According to optB88-vdW, Ca2LaTaO6 [R-3] (at 20 GPa) has a volume per atom of 13 Å³ per atom.

At the PBEsol level, Sr4NaB3N6 [Im-3m] shows an E_f of -1.1 eV per atom.

At the mBEEF level, Ir4N [Pm-3m] (on the lattice of Co4N) shows a density of states within about 0.2 eV of the Fermi energy of 0.866 states/eV per atom.

According to r2SCAN+SOC, Sc3Ag2Zn3 [P-62m] has an E_f of -0.2 eV per atom.

According to PBEsol, AlAuSe2 [P42/m] has a C13 of 7.68 GPa, a C33 of 57.58 GPa, a C44 of 4.69 GPa, an isotropic Poisson ratio (VRH) of 0.293, a polycrystalline longitudinal sound velocity of 2.030 km/s and a transverse acoustic velocity vT in polycrystalline form of 1.098 km/s.

According to BLYP+D3(BJ), CClF3 [Cmc21] (at 4 GPa) has a lowest optical phonon frequency at Γ (imaginary shown as negative) of 33.59 1/cm.

At the HSE06 level, RhWV2 [P4/mmm] shows a lowest optical phonon frequency at Γ (imaginary shown as negative) of 131.7 1/cm.

At the B1WC level, Ga2CdS4 [I-4] (on the lattice of ZnGa2S4) shows a calculated bandgap energy of 3.3 eV. Experimentally, unstrained Ga2CdS4 (I-4) has a band gap of 3.44 eV (298 K, direct; nature of gap disputed, absorption).

According to LDA, EuGe2-type BaSi2 has a density of states within about 0.2 eV of the Fermi energy of 0.367 states/eV per atom and an average band velocity magnitude at EF of 5.916 10⁵ m/s.

According to HSE06, NbSi [Cmcm] has a density of states within about 0.2 eV of the Fermi energy of 0.409 states/eV per atom and an average band velocity magnitude at EF of 6.701 10⁵ m/s.

According to PBEsol, Zn2CdMgO4 [I-42m] (remark: doubtful) has a mean electronic dielectric constant ε∞ of 5.001, a lattice thermal conductivity at 300 K, averaged over x, y and z of 14.01 W/m-K, a basal-plane (⊥ c) lattice thermal conductivity at T = 300 K of 14.90 W/m-K, a c-axis lattice thermal conductivity at 300 K of 12.23 W/m-K, a lattice thermal conductivity (κxx + κyy + κzz)/3 at 300 K with one isotope per element of 14.69 W/m-K and a polarization-averaged long-wavelength refractive index of 2.236.

According to PBEsol, InAg3Ba2 [Cm] has a lowest optical phonon frequency at Γ (imaginary shown as negative) of 60.07 1/cm, an electron-phonon coupling parameter of 0.288 and an electronic MFP λe (T = 300 K) of 5.882 nm.

According to SevenNet-l3i5 (machine-learned potential), InMnO3 [P63/mmc] (at 3 GPa) (remark: without LO-TO splitting) has a highest Γ-point phonon frequency of 652 1/cm. Experiment gives InMnO3 (hexagonal ferroelectric P6_3cm, P63cm) at ambient pressure a highest zone-centre phonon of 680 cm⁻¹ (10 K, polarised Raman spectroscopy).

At the r2SCAN+D3(BJ) level, Mo2TiZrS8 [Cm] shows a crystal density of 4.279 g/cm³, an average nearest-neighbor distance of 2.417 angstrom, a length of lattice vector a of 11.59 angstrom, a length of lattice vector b of 6.568 angstrom, a lattice parameter c of 7.156 angstrom and an angle between the a and c axes of the conventional cell of 123.2 °.

At the HSE06 level, Cu3K3P2 [R-3m] (at 2 GPa) shows a lowest optical phonon frequency at Γ (imaginary shown as negative) of 90.56 1/cm.

At the PBEsol on HSE06 bands with spin–orbit coupling level, β-SiC (+2.25% shear strain between [110] and [001]) shows a spherically averaged electron mobility μn (300 K) of 2100 cm²/Vs and a directionally averaged hole mobility at 300 K of 344.9 cm²/Vs. When unstrained SiC (3C, F-43m) is measured, the electron mobility is 1000 cm²/(V s) (low field) and the hole mobility is 0.004 m²/(V s) (300 K).